L10 NiFe (space group P4/mmm); EAM (force field); lowest optical phonon at the zone centre (negative if imaginary) 376.4 cm⁻¹
PbSeO3 (space group P21/m), +1.6% biaxial strain in the (001) plane, other dimensions held; HSE06@PBE; calculated band gap 3.84 eV; vs experiment: unstrained PbSeO3 (P21/m): band gap 3.17 eV
Sn7Si (space group Cm), -0.75% biaxial strain in the (001) plane; DFT-PBEsol; longest distance from Si to its first shell of neighbours 2.671 Å; strain normal to the (001) plane 0.612 %
ordered AlSb₀.₇₅P₀.₂₅ (space group Amm2), atomic ordering with Imm2 symmetry; SCAN; calculated band gap 0.64 eV
alpha-GaPO4 (space group P3121), -0.5% uniaxial strain along [11-20]; PET-OMAD-S (machine-learned potential); energy relative to the unstrained cell 0.062 meV/atom; uniaxial stress, positive in tension -0.280 GPa
tripotassium hexafluorocobaltate (space group Fm3̄m), biaxially strained by +4.5% in the (001) plane; DFT-PBE; net moment 0.40 μB/atom
Fe₂ZnB₂ (space group Cmmm); DFT (r2SCAN); density of states within about 0.2 eV of the Fermi level 0.560 states/eV per atom; spin polarisation near the Fermi level -19.83 %; largest spin moment on one atom 1.581 μB
Sc4O3S3 (space group P2/m); hybrid DFT (HSE06); calculated band gap 0.97 eV
Al₄NPAs₂ (space group R3m); PET-OMat-S (machine-learned potential); lowest optical phonon at the zone centre (negative if imaginary) 56.24 cm⁻¹
Gd2RhCuZn2 (space group Pnma); PBE+U; lattice constant a 7.239 Å; lattice constant b 4.000 Å; lattice constant c 16.17 Å
In₂CN (space group R3̄m); DFT-PBE; energy of formation 0.92 eV/atom
Mo2Se3Te (space group P3m1), -1.5% biaxial strain in the (0001) plane; PBE+D3(BJ) (remark: doubtful); mean electronic relative permittivity 15.68; long-wavelength refractive index (mean over directions) 3.960
Zn4ZrSb2As2 (space group P4/mmm), +3% biaxial strain in the (001) plane, other dimensions held; DFT-PBE; density of states within about 0.2 eV of the Fermi level 0.315 states/eV per atom; mean in-plane stress, positive in tension 3.257 GPa
SrBi₂SnO₆ (space group R32); MACE-MPA-0 (machine-learned potential) (remark: without LO-TO splitting); top optical phonon 562 cm-1
YIn₂GaO₆ (space group R3); DFT (r2SCAN); volume 12.2 Å³/atom
lithium ditungstate (space group P1̄), biaxially strained by -1% in the (001) plane; PET-OMat-S (machine-learned potential); volume 12.9 Å³/atom; vs experiment: unstrained Li2W2O7 (P-1): volume 12.26 Å³/atom (diffraction)
filled skutterudite CeFe₄P₁₂; DFT (LDA); lattice constant a 7.676 Å; density 5.398 g/cm³; mean distance to the nearest neighbour 2.240 Å; vs experiment: a = 7.792 Å (filled skutterudite, X-ray diffraction)
anatase-type tin(IV) oxide (space group I4₁/amd), -4.5% (100) biaxial strain, out-of-plane dimension fixed; DFT-PBE; mean electron mass 0.27 m_e; vs experiment: unstrained SnO2 (P42/mnm): electron mass 0.3 m_e (density-of-states)
ordered Ge₀.₇Si₀.₃ (space group R3m); DFT-PBEsol; hole mass (harmonic mean over directions) 0.093 m_e
W2ReO9 (space group P-3m1), +0.8% biaxial strain in the (0001) plane; PET-MAD-S 1.6 (machine-learned potential); energy relative to the unstrained cell 1.603 meV/atom; mean in-plane stress, positive in tension 2.310 GPa
RbBiTe₂ (space group P6₃/mmc); DFT (r2SCAN); volume 39.2 Å³/atom
Cs₂Rb₆VO₆ (space group P6₃cm); DFT (r2SCAN); largest spin moment on one atom 0.010 μB
Mn₂Fe₅CoB₄ (space group Pm); DFT (LDA) (remark: doubtful); net moment 0.56 μB/atom
SnGeSb₄Se₈, two-dimensional crystal; HSE03; calculated band gap 0.58 eV
GaSb₃SeTe₅ (space group Imm2), -1% axial strain in the [010] direction; DFT-PBEsol; volume 28.5 Å³/atom
Cs2AgSbBr6 (space group P4/mmm); DFT-PBEsol; calculated band gap 0.00 eV; vs experiment: Cs2AgSbBr6 (double perovskite, Fm-3m): band gap 1.64 eV (indirect)
W₂Mn₃Si (space group P6₃/mmc), -2.4% axial strain in the [0001] direction; SCAN; net moment 0.81 μB/atom
Al3P2As (space group Imm2); HSE06@PBE; calculated band gap 2.13 eV
wurtzite boron monophosphide; optB88-vdW; longitudinal speed of sound in a polycrystal 11.34 km/s; transverse speed of sound in a polycrystal 7.473 km/s; elastic Debye temperature 1069 K; vs experiment: BP (F-43m): Debye temperature 985 K
potassium tetrafluoroargentate(II) (space group I4/mmm), biaxially strained by +1.5% in the (110) plane; vdW-DF-C09; volume 17.4 Å³/atom; vs experiment: unstrained K2AgF4 (Cmce): volume 17.95 Å³/atom (200 K, diffraction)
CdCu₃SnSiO₈ (space group R3m), biaxially strained by -3% in the (0001) plane; DFT-PBEsol; strain normal to the (0001) plane 3.983 %
SrAl₂TiO₆ (space group P3̄m1); MACE-MPA-0 (machine-learned potential) (remark: without LO-TO splitting); top optical phonon 894 cm-1